[WC] cubic Sr3PbO4 [Pm-3m, No. 221]: computed band gap = 1.5 eV
[HSE] FePt2Ni8, (100) film, about 12 Å thick (on the ordered crystal's own axes), with Pd for the outermost Pt: computed band gap = 0.0 eV
[HSE] FePd2Cu, (100) film, about 8 Å thick ({110} on the underlying tetragonal axes): computed band gap = 0.0 eV
[HSE12] (001)-oriented orthorhombic YScO3 surface [Pnma, No. 62], 5.4 Å thick: computed band gap = 5.1 eV; vs measured: YScO3 (phase not stated): band gap 5.8 eV (film, co-sputtered on Ge)
[GGA-PBEsol] (110)-oriented tetragonal Ta8Ir surface [I4/mmm, No. 139], 6.8 Å thick: computed band gap = 0.0 eV
[HSEsol] cubic HoAu2In [Fm-3m, No. 225]: computed band gap = 0.0 eV
[BEEF-vdW] LiFePb2O6, (010) film, about 8 Å thick (on the ordered crystal's own axes), with Sn for the outermost Pb: computed band gap = 0.0 eV
[HSE] (11-20)-oriented rhombohedral SrGeF surface [R-3m, No. 166], 8.1 Å thick: computed band gap = 0.7 eV
[HISS] MgY2Se3, thin film exposing the (001) face, around 9 Å in thickness, indices relative to the ordered structure's axes, outermost Y exchanged for Sc: computed band gap = 0.0 eV
[r²SCAN] (100)-oriented tetragonal Ru3CoAl4 surface [I4/mmm, No. 139], 6.2 Å thick: computed band gap = 0.0 eV
[HSE] monoclinic Sr2Sn2ZnCdSb4 [Cm, No. 8]: computed band gap = 0.0 eV
[HSE] (101)-oriented tetragonal BaAl2Si2 surface [I4/mmm, No. 139], 16.0 Å thick: computed band gap = 0.0 eV
[LDA] PtTe2 [C2/m], sheet, 3 layers: computed band gap = 0.0 eV; vs measured: PtTe2 (1T monolayer, P-3m1): band gap 0.51 eV (monolayer, film, scanning tunneling spectroscopy)
[TASK] monoclinic CrPd2Au6 [C2/m, No. 12] (remark: not the ground state): computed band gap = 0.0 eV
[MS-B86bl] (100)-oriented tetragonal CaRuRhAs2 surface [I-4m2, No. 119], 8.2 Å thick: computed band gap = 0.0 eV
[HSE] (110)-oriented tetragonal Sr2Ca surface [I4/mmm, No. 139], 11.6 Å thick: computed band gap = 0.0 eV
[HSEsol] (100)-oriented monoclinic TaNb6Mo2 surface [C2/m, No. 12], 9.7 Å thick: computed band gap = 0.0 eV
[HSE] (010)-oriented monoclinic Au3InAl surface [P2_1/m, No. 11], 8.5 Å thick: computed band gap = 0.0 eV
[HSE] (110)-oriented tetragonal Fe5Co3PdNi surface [P4mm, No. 99], 7.6 Å thick: computed band gap = 0.0 eV
[r²SCAN] orthorhombic HfZr2Pt2NiAl3 [Amm2, No. 38]: computed band gap = 0.0 eV
[HSE] (10-11)-oriented AlB2-type ZrB2 surface [P6/mmm, No. 191], 8.6 Å thick: computed band gap = 0.0 eV
[HSE03] (100)-oriented tetragonal Sc5GeTe4 surface [I4/m, No. 87], 4.6 Å thick: computed band gap = 0.0 eV
[GGA-PBEsol] (001)-oriented orthorhombic HfCoSi surface [Pnma, No. 62], 14.0 Å thick: computed band gap = 0.0 eV
[HSE] Ca3CdZn2N2As2 [Pm]: computed band gap = 0.8 eV
[SOGGA] orthorhombic WNiAl [Cmmm, No. 65]: computed band gap = 0.0 eV
[HSE] (11-20)-oriented hexagonal V4N2PAs surface [P-6m2, No. 187], 4.5 Å thick: computed band gap = 0.0 eV
[rVV10] ZrP2O6F2 [P-3m1]: computed band gap = 4.1 eV
[SOGGA] orthorhombic Ba3SrBi2S [Immm, No. 71]: computed band gap = 0.4 eV
[GGA-PBEsol] monoclinic Sn5S6 [C2/m, No. 12]: computed band gap = 0.0 eV
[WC] (110)-oriented monoclinic Hf5C4N surface [C2/m, No. 12], 12.3 Å thick: computed band gap = 0.0 eV
[LDA+SOC] (001)-oriented tetragonal VO surface [P4/nmm, No. 129], 4.5 Å thick: computed band gap = 0.0 eV
[r2SCAN+rVV10] tetragonal Hf2ZrNi4As4 [I-42m, No. 121]: computed band gap = 0.6 eV